Simulation summary

Compound	Space group	System	experiment	Method	Remark	Result
Ga4B2P5Sb	P3m1	Hg substituting for Ga (site 2 of 4), 1 in 16	-	PBE	doubtful	substitution energy E_sub 1.7 eV
Ti3Se4	P6_3/m	tellurium substitutional on selenium (4-fold site), 1 in 16	-	PET-OMat-S (machine-learned potential)	-	substitution energy E_sub 0.8 eV
NbSi2C3	I-4m2	tantalum substitutional on niobium, 1 in 5	-	PBEsol	-	N(E) within ~0.4 eV of EF 0.366 states/eV per atom
boron nitride	P-6m2	neutral nitrogen vacancy (site 2 of 2), 48-atom cell	undoped BN (P-6m2): optical gap 6.04 eV (deep-UV cryogenic micro-photoluminescence of the exciton)	LDA	doubtful: the moment doesn't fit the electron count, so bands are partly filled on this k-mesh	computed width of the largest electronic gap close to EF 2.679 eV; computed gap between the highest occupied and lowest unoccupied levels 0.000 eV
Ta2WMoS8	Pmm2	neutral tantalum vacancy (site 2 of 2), 24-atom cell, from the pure elements	-	LDA	doubtful: it includes the strain energy of another functional's geometry	defect formation enthalpy ΔHf 6.8 eV
Ba4HgCdSn2	R-3m	-	-	PET-MAD-S 1.6 (machine-learned potential)	-	lowest optical-branch frequency at the BZ center (negative for an imaginary mode) 32.10 cm⁻¹
Li3Mg3Hg2	P-6m2	Cu substituting for Hg (site 2 of 2), 1 in 6	-	PBE	doubtful	N(E) within ~0.4 eV of EF 0.342 states/eV per atom
tapiolite iron(II) tantalate (100)	-	7.2 Å film	-	PBEsol	-	surface energy γ 1.1 J/m²
cobalt diphosphide (001)	P2_1/c	10.2 Å film	bulk CoP2 (P21/c): band gap 0.34 eV (powder, temperature dependence of resistivity)	r²SCAN0	-	computed Eg 0.0 eV
ordered SbTe0.5Se0.5	P3m1	phosphorus substitutional on tellurium (site 2 of 3), 1 in 9	-	PBE+D3(BJ)	-	cell parameter a 4.160 Å; lattice parameter c 22.62 Å; ⟨dNN⟩ (dopant site, 3-fold coordination) 2.645 Å; volumetric strain based on volume per atom -1.654 %
alpha-cristobalite SiO2	P41212	neutral Si vacancy, 24-atom cell, O-rich	-	LDA	-	defect formation enthalpy ΔHf 7.1 eV
antimony selenide	Pnma	-	electron mass 2.2 m_e	LDA	doubtful	me* 0.48 m_e
GaAl2N3	Cmc21	-	-	PET-OMAD-S+D3(BJ) (machine-learned potential)	-	formation energy -1.3 eV per atom
TiCrSb2	-	(10-10)-cut slab, about 14 Å thick, with Bi for the outermost Sb	-	r²SCAN	doubtful	electron work function 4.7 eV
LuScPt2Bi2	R3m	Ag substituting for Pt (next to 4 Bi, 3 Lu and 1 Sc), 1 in 8	-	optB88-vdW	doubtful	N(E) within ~0.4 eV of EF 0.195 states/eV per atom
rocksalt lutetium bismuthide (001)	-	9.3 Å film	-	PET-OMAD-S (machine-learned potential)	-	surface energy γ 0.4 J/m²
lead titanate	Cmm2	phosphorus substitutional on oxygen (2-fold site), under -2.4% of biaxial strain in the (110) plane, 1 in 24	-	HSE06	-	computed gap between the highest occupied and lowest unoccupied levels 1.248 eV; total magnetic moment per cell 1 μB; highest spin moment of any atom 0.328 μB
Cd8S4Se3Te	Pm	-	-	PBE	-	cell parameter a 7.480 Å; b-axis length 4.322 Å; lattice parameter c 14.35 Å; volumetric mass density 5.060 g/cc; average nearest-neighbor distance 2.610 Å; β angle of the conventional unit cell 100.1 °
Sc2Se2Te	R-3m	two-dimensional crystal, 1 layer	-	rev-vdW-DF2	-	ionization potential 5.8 eV
iron(II) sulfide	P4/nmm	two-dimensional crystal, 5 layers	-	LDA	doubtful	N(E) within ~0.2 eV of EF 0.531 states/eV per atom
ordered Hf0.5Zr0.5Se2	R-3m	-	-	MACE-MPA-0 (machine-learned potential)	-	volume 22 Å^3/atom
rocksalt silver iodide	-	-	AgI (phase not stated): density 5.68 g/cm³ (298 K)	PBEsol	-	cell parameter a 5.984 Å; volumetric mass density 7.277 g/cc; average nearest-neighbor distance 2.992 Å; mean I–neighbor distance (6 nearest neighbors) 2.992 Å
pyrargyrite silver thioantimonite	-	-	a = 11.06, c = 8.73 Å (pyrargyrite)	PBE	-	cell parameter a 10.93 Å; lattice parameter c 9.613 Å
PtNi2CuAl6	P3m1	-	-	r²SCAN	-	volume 14 Å^3/atom